{"compound": "ordered In0.5Ga0.5AlO3", "space_group": "#8", "system": "uniaxial strain ε = -2% along [100]", "method": "DFT (PBEsol)", "cell volume per atom [A^3/atom]": 11}
{"compound": "Sr2ZrRuO6", "space_group": "#87", "system": "-4.5% (001) biaxial strain, out-of-plane dimension fixed", "method": "DFT (r2SCAN)", "remark": "doubtful", "E_strain [meV atom⁻¹]": 73.05}
{"compound": "KLaO2", "space_group": "#166", "system": "under biaxial strain of +2.4% in the (10-10) plane", "method": "TASK", "hole eff. mass (directional harmonic avg.) [m_0]": 1.802}
{"compound": "ordered Cs0.5Rb0.5SnBr3", "space_group": "#123", "system": "+3% (100) biaxial strain, out-of-plane dimension fixed", "method": "DFT (r2SCAN)", "average of the two in-plane principal stresses (tension taken as positive) [GPa]": 1.417}
{"compound": "ordered Nb3In0.5Ga0.5", "space_group": "#200", "method": "DFT (PBEsol)", "E_form [eV/atom]": -0.1}
{"compound": "bcc Ta", "method": "DFT (PBE)", "cell volume per atom [A^3/atom]": 18, "experiment": "volume = 18.01 Å³/atom (diffraction)"}
{"compound": "Ge2Sc2Te5", "space_group": "#164", "system": "P-3m1 chemical order, 0% hetero-pairs", "method": "SCAN", "remark": "doubtful: it includes the strain energy of another functional's geometry", "energy difference ΔE with respect to the P-3m1 arrangement having 29% dissimilar-atom pairs [meV atom⁻¹]": 87.92}
{"compound": "SiWO4", "space_group": "#65", "method": "PET-MAD-S 1.6 (machine-learned potential)", "lowest zone-centre optic mode frequency (negative when imaginary) [cm^-1]": 158.9}